DFT results

| crystal | symmetry | case | theory | remark | result | measured |
|---|---|---|---|---|---|---|
| Al3Nb3N8 | P-6, no. 174 | - | DFT (LDA) | - | mean electron mass 0.84 m_e | - |
| HfSnS4 | C2/m | - | PBE+D3(BJ) | - | energy of formation -1.05 eV/atom | - |
| Tl2ZnTiS4 | C2/m, no. 12 | - | MACE-MPA-0 (machine-learned potential) | - | volume 22.7 Å³/atom | - |
| MnCoNi2 | C2/m, no. 12 | - | LAK | - | net moment 1.61 μB/atom | - |
| delafossite AgAlO2 | R-3m | - | SevenNet-0 (machine-learned potential) | - | shear modulus (Hill average) 51.24 GPa; Young's modulus (Hill average) 137.8 GPa; elastic constant C11 263.6 GPa; elastic constant C12 83.06 GPa; elastic constant C13 63.26 GPa; elastic constant C33 399.9 GPa | - |
| MnAl | Pm-3m, no. 221 | lattice fixed to that of MnZn | RPBE | doubtful | density of states within about 0.4 eV of the Fermi level 1.477 states/eV per atom | - |
| BaMn8P4 | C2/m, no. 12 | - | DFT-PBE | - | energy of formation -0.51 eV/atom | - |
| antiperovskite Mn3ZnC | - | spin-unpolarized | DFT-PBE | - | lattice constant a 3.782 Å; density 7.432 g/cm³; mean distance to the nearest neighbour 2.048 Å | Mn3ZnC (Pm-3m): a = 3.93 Å (powder) |
| Hf4S6TeSe | Pm, no. 6 | - | PBE+D3(BJ) | - | volume 23.5 Å³/atom | - |
| Gd3Au3Sb4 | I-43d | - | PBE+U | - | net moment 0.00 μB/atom | - |
| Bi2ScAlO6 | P4/mmm, no. 123 | - | DFT-PBE | - | computed smallest direct gap 1.010 eV | - |
| TaVN2 | Pmm2, no. 25 | - | DFT-PBEsol | without LO-TO splitting | top optical phonon 647 cm-1 | - |
| LiBiO3 | R-3c, no. 167 | - | SCAN | doubtful | hole mass (harmonic mean over directions) 2.492 m_e | - |
| fcc Ti | - | - | AM05 | - | density of states within about 0.2 eV of the Fermi level 1.642 states/eV per atom; mean Fermi velocity 3.552 10⁵ m/s; shear modulus (Hill average) 34.30 GPa; Young's modulus (Hill average) 93.82 GPa; elastic constant C11 136.1 GPa; elastic constant C12 109.4 GPa | Ti (alpha, P63/mmc): Young's modulus 105 GPa (polycrystal); Ti (phase not stated): shear modulus 44 GPa (listed as C44 of isotropic polycrystal) |
| Hf2VC3 | P2/m | - | DFT-PBE | - | density of states within about 0.4 eV of the Fermi level 0.348 states/eV per atom | - |
| Na2ZnSiO4 | Pc, no. 7 | +2.4% biaxial (001) strain at constant perpendicular cell length | DFT (r2SCAN) | - | mean electron mass 0.43 m_e | - |
| TiNb3Ru4 | Cmmm, no. 65 | - | SevenNet-l3i5 (machine-learned potential) | - | shear modulus (Hill average) 30.78 GPa; Young's modulus (Hill average) 88.58 GPa | - |
| GeBi2Te4 | - | atomically thin sheet | DFT (LDA) | doubtful | electron affinity 4.43 eV | - |
| In3BN4 | Cm, no. 8 | - | GW (G0W0 from PBE) | - | computed band gap 0.55 eV | - |
| NbPCl | P-6m2, no. 187 | - | DFT (r2SCAN) | doubtful: it includes the strain energy of another functional's geometry | energy of formation -0.56 eV/atom | - |
| CoAgZn2 | P4/mmm | +1% biaxial strain in the (001) plane | PET-MAD-S 1.6 (machine-learned potential) | without LO-TO splitting | top optical phonon 236 cm-1 | - |
| KLiMn3O6 | C2, no. 5 | external pressure of 4 GPa | DFT-PBEsol | - | longest distance from O to its first shell of neighbours 2.146 Å; change in volume -5.237 % | - |
| ZrTi2VSi8 | Pmm2, no. 25 | - | DFT (LDA) | - | volume 13.9 Å³/atom | - |
| NaAlNb2O6 | P4/mmm, no. 123 | - | MACE-MPA-0 (machine-learned potential) | - | lowest optical phonon at the zone centre (negative if imaginary) -181.2 cm⁻¹ | - |